DFT results

[r2SCAN shifted to the HSE06 gap] PuNaSiS4 [P-1, no. 2]: 589 nm refractive index for polarization 27° off the c-axis = 2.10, n(589 nm) at 24° from the b axis = 2.20, refractive index at 589 nm in a direction 6° from the a axis = 2.24
[r2SCAN+rVV10 shifted to the HSE06 gap] Ba3La2UP6 [C2/m]: refractive index at 589 nm in a direction 4° from the a axis = 3.49, n (λ = 589 nm, E nearly ⊥ ab) = 3.35, refractive index at 589 nm for light polarized along b = 3.82
[r2SCAN+rVV10 shifted to the HSE06 gap] CsBa2US5 [Immm]: refractive index at 589 nm for light polarized along a = 2.39, refractive index at 589 nm for light polarized along b = 2.34, refractive index along the c axis at 589 nm = 2.45
[r2SCAN shifted to the HSE06 gap] MgSeO4 [Pnma, no. 62]: refractive index at 589 nm for light polarized along a = 1.70, refractive index at 589 nm for light polarized along b = 1.73, refractive index along the c axis at 589 nm = 1.71
[r2SCAN+rVV10 shifted to the HSE06 gap] SrTeSe2 [P1]: refractive index at 589 nm in a direction 34° from the a axis = 2.06, 589 nm refractive index for polarization 45° off the c-axis = 3.20, n(589 nm) at 34° from the b axis = 4.19
[r2SCAN+rVV10 shifted to the HSE06 gap] C2H3N [P2_1/c, no. 14]: refractive index at 589 nm in a direction 36° from the a axis = 1.48, refractive index at 589 nm for light polarized along b = 1.62, 589 nm refractive index for polarization 44° off the c-axis = 1.70 [lab value: C2H3N (P21/c): refractive index = 1.459 (film, at 670 nm, 140 K, two-laser interferometry)]
[r2SCAN shifted to the HSE06 gap] Sr2NdBiO6 [P21/c]: n (λ = 589 nm, E nearly ⊥ ab) = 2.03, refractive index at 589 nm for light polarized along b = 2.05, refractive index at 589 nm in a direction 3° from the a axis = 2.05
[r2SCAN+rVV10 shifted to the HSE06 gap] Tl2Au2UTe4 [C2/m]: 589 nm refractive index for polarization 32° off the c-axis = 3.74, refractive index at 589 nm for light polarized along b = 4.12, refractive index at 589 nm in a direction 53° from the a axis = 4.43
[r2SCAN+U shifted to the HSE06 gap] VCaO3 [P-1, no. 2]: 589 nm refractive index for polarization 51° off the c-axis = 2.01, n(589 nm) at 18° from the b axis = 2.14, refractive index at 589 nm in a direction 27° from the a axis = 2.31
[r2SCAN+U shifted to the HSE06 gap] Fe3YBa4O12 [P-1, no. 2]: n(589 nm) at 45° from the b axis = 2.44, refractive index at 589 nm in a direction 12° from the a axis = 2.46, 589 nm refractive index for polarization 3° off the c-axis = 2.91
[r2SCAN+U shifted to the HSE06 gap] Nb2MnMg2O8 [C2/c, no. 15]: refractive index at 589 nm for light polarized along b = 2.10, 589 nm refractive index for polarization 37° off the c-axis = 2.12, refractive index at 589 nm in a direction 37° from the a axis = 2.18
[r2SCAN shifted to the HSE06 gap] Tb3NS3 [Pnma]: refractive index at 589 nm for light polarized along a = 2.68, refractive index at 589 nm for light polarized along b = 2.69, refractive index along the c axis at 589 nm = 2.67